compound	symmetry	system	measured	method	remark	result
FeTiN	P4/nmm	ferromagnetic alignment	-	MS1	-	near-Fermi-level density of states (DOS, window half-width ≈ 0.4 eV) 0.487 states/eV per atom; spin polarization near the Fermi level -18.18 %; highest spin magnetic moment among all atomic sites 2.477 μB
Ba3Mg2Cu2Bi4	P-3m1	-1% biaxial strain in the (0001) plane	-	B1WC	-	computed Eg 0.65 eV
Sr3Al3Si2NbO14	P321	-	-	DFT-LDA	doubtful	electron effective mass m* 2.38 m_0
W2C	P-31m	+0.8% uniaxial strain along [0001]	-	HSE12s	-	near-Fermi-level density of states (DOS, window half-width ≈ 0.2 eV) 0.486 states/eV per atom
CuFeBr2I2	P1	+2% biaxial strain in the (010) plane	-	r²SCAN+rVV10	doubtful: it relaxed to a cell whose proportions differ from the given one's by over 8%	net magnetic moment μ 0.00 μB per atom
Re2U	Fd-3m	-	Re2U (P63/mmc): volume = 18.24 Å³/atom (diffraction)	PET-OMat-S (machine-learned potential)	-	atomic volume 18.4 Å³/atom
TlScTe3	Cmc2_1	fixed ScInTe3 cell	-	r²SCAN+D3(BJ)	-	average distance from each atom to its closest neighbor 2.861 Å; mean distance d_avg of the 4 nearest atoms from the Tl site 2.869 Å
ordered W0.5Mo0.5S2	P-6m2	-	-	rev-vdW-DF2	-	E_form -1.00 eV atom⁻¹
Co5PdAl6	Cmmm	-	-	LAK	-	near-Fermi-level density of states (DOS, window half-width ≈ 0.4 eV) 0.397 states/eV per atom; spin polarization near the Fermi level 25.35 %; highest spin magnetic moment among all atomic sites 0.883 μB
Ge6PbSe8	R-3	-	-	HSE06 hybrid DFT	-	computed Eg 0.00 eV
YSc2InN	P4/mmm	+3% biaxial strain in the (100) plane	-	r²SCAN+rVV10	-	near-Fermi-level density of states (DOS, window half-width ≈ 0.2 eV) 0.531 states/eV per atom
SBr3	Cm	-	-	rev-vdW-DF2	doubtful: two programs disagree under rev-vdW-DF2	electron effective mass m* 1.64 m_0